Computed values

r2SCAN meta-GGA predicts that LuSBr [No. 14] has a net spin moment of 0.0 μ_B/atom. r2SCAN meta-GGA gives NpRh2Si2 [No. 139] a net spin moment of 0.0 μ_B/atom. r2SCAN meta-GGA gives Li2SrSnS4 [No. 121] a net spin moment of 0.0 μ_B/atom. DFT (PBE) gives Cs3Cr2I3Br6 [No. 160] a net spin moment of 0.0 μ_B/atom. r2SCAN+rVV10 gives γ-MnS [P63mc] a net spin moment of 0.0 μ_B/atom. DFT (PBE) predicts that Mg2ZnN2 [No. 139] has a net spin moment of 0.0 μ_B/atom. r2SCAN meta-GGA predicts that Er3Pd2B14 [No. 65] (remark: 4f moments left out) has a net spin moment of 0.0 μ_B/atom. r2SCAN0 predicts that RaSr2Cl6 [Immm] has a net spin moment of 0.0 μ_B/atom. r2SCAN+U+rVV10 predicts that cubic rubidium hexafluoromanganate(IV) (remark: the magnetic order is undecided) has a net spin moment of 0.3 μ_B/atom. r2SCAN meta-GGA predicts that NiFe3S6 [No. 8] has a net spin moment of 0.2 μ_B/atom. r2SCAN meta-GGA gives La2RhSi3 [Fmmm] a net spin moment of 0.0 μ_B/atom. rev-vdW-DF2 gives (C2N4Cl2)(Cl2) [No. 2] a net spin moment of 0.0 μ_B/atom. r2SCAN+rVV10 predicts that thorium nitride iodide [No. 166] has a net spin moment of 0.0 μ_B/atom. r2SCAN+rVV10 gives MgNiSb [No. 62] a net spin moment of 0.0 μ_B/atom. r2SCAN meta-GGA gives ScInO3 [No. 161] a net spin moment of 0.0 μ_B/atom. r2SCAN+U predicts that K4Ni3F12 [No. 123] has a net spin moment of 0.0 μ_B/atom. r2SCAN+rVV10 predicts that RbRuO2F2 [No. 123] has a net spin moment of 0.0 μ_B/atom. DFT (PBE) predicts that Ni2Mn5O12 [P-1] has a net spin moment of 0.3 μ_B/atom. r2SCAN meta-GGA gives BeB2Se4 [I-4] a net spin moment of 0.0 μ_B/atom. r2SCAN+rVV10 gives Ni5V2O10F2 [No. 1] a net spin moment of 0.0 μ_B/atom. r2SCAN meta-GGA gives RbSbTeO6 [No. 74] a net spin moment of 0.0 μ_B/atom. r2SCAN+rVV10 gives RbGe3AsS5 [No. 5] a net spin moment of 0.0 μ_B/atom. r2SCAN meta-GGA gives Mn2Sc7S10 [No. 12] a net spin moment of 0.0 μ_B/atom. r2SCAN meta-GGA gives YbSb2O4Cl [No. 30] (remark: the magnetic order is undecided) a net spin moment of 0.1 μ_B/atom. r2SCAN+rVV10 gives Rb2S [P42/mnm] a net spin moment of 0.0 μ_B/atom. r2SCAN meta-GGA predicts that YbHfO3 [Pnma] has a net spin moment of 0.0 μ_B/atom. DFT (PBE) gives Ba4Fe3ZrO12 [No. 204] a net spin moment of 0.6 μ_B/atom. DFT (PBE) gives ZrTa8S [No. 129] a net spin moment of 0.0 μ_B/atom. When MnFeB2 (alloy, Pnma) is measured, the saturation moment per atom is 0.6816 μB (magnetometry). r2SCAN meta-GGA predicts that MnFeB2 [No. 11] has a net spin moment of 1.0 μ_B/atom. r2SCAN meta-GGA predicts that Sr2RuSi [No. 129] has a net spin moment of 0.0 μ_B/atom. r2SCAN+U gives NaLiV2O4 [No. 38] a net spin moment of 0.0 μ_B/atom. r2SCAN+rVV10 predicts that Na2CeCl6 [R-3] has a net spin moment of 0.0 μ_B/atom.